{"compound": "K3NiO2", "space_group": "P42/mnm", "system": "-2% biaxial strain in the (110) plane", "method": "PBEsol", "V/N [Å³/atom]": 20.2, "measured": "unstrained K3NiO2 (P41212): volume = 21.34 Å³/atom (diffraction)"}